DFT (r2SCAN) run on MgHfIrCu [F-43m] finished: plasma energy = 5.23 eV, rms electron group velocity at E_F = 5.20 ×10⁵ m/s, ρ_0 × λ = 10.4 ×10⁻¹⁶ Ω m²
hybrid DFT (HSE06) run on C₁₆H₁₀N₄O₅ [C2/c] finished: calculated smallest direct band-gap energy E_g,dir = 3.55 eV, bandgap calculated with spin–orbit coupling (SOC) = 3.41 eV
DFT (r2SCAN) run on Zr3TaC4 [Cmmm] finished: plasma energy = 5.22 eV, rms electron group velocity at E_F = 8.22 ×10⁵ m/s, ρ_0 × λ = 14.9 ×10⁻¹⁶ Ω m², minimum plasma frequency = 5.20 eV, maximum Drude plasma frequency = 5.26 eV, resistivity–mean free path product along the best axis = 14.6 ×10⁻¹⁶ Ω m²
DFT (r2SCAN) run on dioptase (CuSiO₃·H₂O) finished: calculated band gap = 1.8 eV; vs experiment: band gap 3.8 eV (rhombohedral dioptase, hexahydrate, powder, 300 K, UV-VIS reflectance)
DFT (r2SCAN) run on La₂Mn₂C₃ [C2/m] finished: lanthanum electric field gradient (V_zz) = -14.6 ×10²¹ V/m², EFG asymmetry parameter η at the La site = 0.45, La NQCC (absolute value) = 72.5 MHz, highest nuclear quadrupole resonance frequency of lanthanum = 15.2 MHz, manganese electric field gradient (V_zz) = -2.02 ×10²¹ V/m², EFG asymmetry parameter η at the Mn site = 0.71
DFT (r2SCAN) run on MgS [P42/mnm] finished: ⟨q_Bader⟩(Mg) = 1.68 e, ⟨q_Bader⟩(S) = -1.68 e
r²SCAN+U+rVV10 shifted to the HSE06 gap run on KFeH₄P₄O₁₄ [P1̄] finished: n (λ = 589 nm, E at 15° to b) = 1.60, RI at 589 nm (vibration direction 43° from a) = 1.64, n (λ = 589 nm, E at 45° to c) = 1.65
DFT (r2SCAN) run on Na₅PaS₅ [C2/m] finished: atomic volume = 25 Å3/atom